First-principles data

Task: estimate the r2SCAN meta-GGA result for Y3NiSi3 (Imm2, No. 44).
Answer: enthalpy of formation -0.84 eV/atom

When ScFe2 (P63/mmc) is measured, the net moment is 0.773 μB/atom (at 4 K, from magnetisation isotherms, on a powder).
Q: What does r2SCAN meta-GGA give for C14 ScFe2 (P63/mmc, No. 194)?
A: The net spin moment is 1.14 Bohr magnetons per atom.

Task: estimate the r²SCAN0 result for Ba24AuZr5O36 (P1, No. 1) (remark: the magnetic order is undecided).
Answer: highest magnetic moment on any atom 0.87 Bohr magnetons and μ_0M_s 0.01 T

Task: estimate the r2SCAN meta-GGA result for the (010) facet of VOsB4 (Pmma, No. 51).
Answer: specific surface energy 3.28 J/m^2

Task: estimate the r2SCAN meta-GGA result for LaPd2Ge (Pnma).
Answer: shear modulus of elasticity 30 GPa and Young's modulus E 82 GPa

Q: What does r²SCAN+rVV10 give for HgSnF6 (R-3, No. 148)?
A: The mean atomic volume is 14.5 Å³/atom.

Task: estimate the GGA-PBEsol result for Ca2Y8Th2C15 (P2/m).
Answer: B_0 101 GPa

Q: What does r2SCAN meta-GGA give for Mg2W3O8 (P63mc, No. 186)?
A: The mean atomic volume is 11.0 Å³/atom.

Q: What does HSE06+D3 give for RhSbS3 (Pnma, No. 62)?
A: The net spin moment is 0.00 Bohr magnetons per atom.

Q: What does HSE06 hybrid DFT give for ordered InAs0.8P0.2 (R3m, No. 160)?
A: The computed minimum direct band gap is 0.50 eV and the computed band-gap energy (incl. SOC) is 0.38 eV.

Task: estimate the HSE06 hybrid DFT result for Ra3TeO6 (P-1, No. 2).
Answer: computed minimum direct band gap 4.53 eV, mass density 8.46 g/cm3 and energy above the lowest-energy combination of other phases -142 meV atom⁻¹

Task: estimate the r2SCAN meta-GGA result for Li6Ca3MgP2N8 (Pm, No. 6).
Answer: r2SCAN electronic dielectric constant 4.57

Q: What does HSE06 hybrid DFT give for MgPH (P21/m, No. 11)?
A: The net spin moment is 0.00 Bohr magnetons per atom.

Task: estimate the HSE06 hybrid DFT result for calcium nitride bromide (R-3m, No. 166).
Answer: computed minimum direct band gap 3.55 eV and computed band-gap energy (incl. SOC) 3.53 eV

Q: What does HSE06 hybrid DFT give for ordered Mg0.5Zn0.5BeTe2 (P21, No. 4)?
A: The HSE06 hole complexity factor is 0.9, the m_h* in the lightest direction (HSE06) is 0.39 mₑ, the largest principal hole effective mass (HSE06) is 0.94 mₑ, the minimum same-k energy spacing between the topmost valence band and the next near the valence band maximum in HSE06 is 0.05 eV, the assured HSE06 complexity factor for holes is 0.9 and the assured hole DOS mass m_dh calculated with the HSE06 hybrid functional is 0.51 mₑ.

Task: estimate the r2SCAN meta-GGA result for ScGa5(BO3)6 (P-3).
Answer: enthalpy of formation -2.50 eV/atom

Task: estimate the GGA-PBEsol result for Rb5Al4Si4 (Cmmm).
Answer: enthalpy of formation -0.05 eV/atom

Q: What does r2SCAN meta-GGA give for ordered OsSn0.5Si1.5 (C2221, No. 20)?
A: The net spin moment is 0.00 Bohr magnetons per atom.

Task: estimate the r2SCAN meta-GGA result for the (20-21) facet of MgHf3B8 (P6/mmm, No. 191).
Answer: work function Φ 4.21 eV

Q: What does r²SCAN+rVV10 give for CsBeAlTe3 (C2/c, No. 15)?
A: The shear modulus of elasticity is 13 GPa and the Young's modulus E is 35 GPa.

Experimentally, ZrSiO4 (amorphous) has a band gap of 6.0 eV.
Q: What does HSEsol give for reidite (ZrSiO4) (I41/a)?
A: The computed energy gap is 6.07 eV.

Task: estimate the r2SCAN meta-GGA result for PtAg2F (R3m, No. 160).
Answer: mean atomic volume 14.6 Å³/atom

Q: What does r2SCAN meta-GGA give for Sc7Si6S (Pmmn, No. 59)?
A: The net spin moment is 0.00 Bohr magnetons per atom.

Q: What does DD-r²SCANH with spin-orbit coupling give for Al2TeO6 (P42/mnm, No. 136)?
A: The computed energy gap is 5.79 eV.